DFT results

Fe₂TiGa [I4/mmm]; r2SCAN; volume 13.3 Å³/atom [experimental value: Fe2TiGa (Fm-3m): volume = 12.54 Å³/atom (diffraction)]
GaHf3N5 [P21/m]; r2SCAN; volume 12.6 Å³/atom
CuMgAuO₂ [Amm2]; r2SCAN; volume 11.6 Å³/atom
NbC6 [P6/mmm]; r2SCAN; volume 9.0 Å³/atom
Cu₂HgO₃ [C2/c]; r2SCAN; volume 14.4 Å³/atom
TiRu₂ [I4/mmm]; r2SCAN; volume 14.3 Å³/atom
Pt₂InGe [Pmmn]; r²SCAN+rVV10; volume 18.3 Å³/atom
SrAgNbO₄ [P-6c2]; r2SCAN; volume 16.2 Å³/atom
Co₂Hf₂NbN₅ [C2/m]; r2SCAN; volume 10.7 Å³/atom
BaTiP₂ [P-3m1]; r2SCAN; volume 23.3 Å³/atom
W₃BC₂ [P-6m2]; r2SCAN; volume 10.7 Å³/atom
CdAuS2 [Cmmm]; r2SCAN; volume 20.2 Å³/atom
Sb₅O₇F₉ [P1]; HSE06; volume 15.9 Å³/atom
Fe₂Rh₃Si [P4/nmm]; r2SCAN; volume 13.1 Å³/atom
Sc₈Ti₁₀N₂₁ [C2/m]; r2SCAN; volume 10.9 Å³/atom
HfTiCrMn₃ [R3m]; r2SCAN; volume 14.8 Å³/atom
V₂NiH₆ [Cm]; r2SCAN; volume 6.4 Å³/atom
Ba2ZnMoO6 [Fm-3m]; r2SCAN; volume 13.3 Å³/atom
MgZrSnO₄ [Pc]; r²SCAN+rVV10; volume 13.6 Å³/atom
Ga₁₃Se₆ [P-3], NM calculation; r²SCAN+rVV10; volume 22.9 Å³/atom
Sc₂Ge₂NF₁₃ [P-1]; r²SCAN+rVV10; volume 12.9 Å³/atom
Hf2TiN4 [Pnma]; r2SCAN; volume 11.2 Å³/atom
PdTe₇O₁₅ [P1]; HSE06+D3; volume 14.3 Å³/atom
CaZnSnN2 [P4/nmm]; r2SCAN; volume 18.0 Å³/atom
Cs9MgAs8Cl7 [P-42m]; r²SCAN+rVV10; volume 40.7 Å³/atom
SrLa₂Re₄O₁₂ [Pm]; r²SCANh; volume 12.8 Å³/atom
YbCuO₂ [P4/mmm]; r2SCAN; volume 11.7 Å³/atom
Er₈Lu₄C₉ [I-42d], NM calculation; r2SCAN; volume 16.2 Å³/atom
LuCoC [P4/mmm]; r2SCAN; volume 14.3 Å³/atom
Ta₂Bi₂O [Cmmm]; r²SCAN+rVV10; volume 25.4 Å³/atom
Lu2ZnS4 [Fd-3m]; r2SCAN; volume 22.4 Å³/atom
Ni4Pd4CuCd [P4/mmm]; r2SCAN; volume 13.3 Å³/atom